DFT results

SrCaTiSnO6 (Pmmm), at 2.5 GPa | GGA-PBEsol | longest center-to-vertex distance in the Sr coordination polyhedron 2.799 Å | volume strain ε_V -1.383 %
InScAl₂O₆ (P2₁/c) | PW91 (remark: doubtful: it includes the strain energy of another functional's geometry) | ΔE_f -2.69 eV atom⁻¹
ordered Mg₀.₅Zn₀.₅S₀.₅Se₀.₅ (Pmm2) | r²SCANh | theoretical bandgap 3.14 eV
Br₂Cl₃F₃ (Cm), -3.6% uniaxial strain along [010] | PBE+D3(BJ) | longest center-to-vertex distance in the Br coordination polyhedron 2.207 Å | average lateral strain 0.213 %
MgZrO₃ (P4mm) | DFT-LDA (remark: without LO-TO splitting) | maximum zone-center phonon frequency (no LO-TO splitting) 656 cm^-1
ordered CaTi₀.₅Zr₀.₅O₃ (P4/mmm), at 2 GPa | HSE | theoretical bandgap 3.93 eV
rutile GeO2 (P42/mnm), at 2.5 GPa | GGA-PBEsol | cell volume per atom 9.3 Å^3/atom; vs experiment: GeO2 (P42/mnm) at ambient pressure: volume = 9.26 Å³/atom (diffraction)
ordered Si₀.₅Ge₀.₅ (R3̄m), +1% biaxial strain in the (10-10) plane | GFN1-xTB (tight binding) (remark: without LO-TO splitting) | maximum zone-center phonon frequency (no LO-TO splitting) 429 cm^-1; vs experiment: Si0.5Ge0.5 (diamond-type random alloy, Fd-3m): highest zone-centre phonon = 490 cm⁻¹ (film, 300 K, Raman scattering)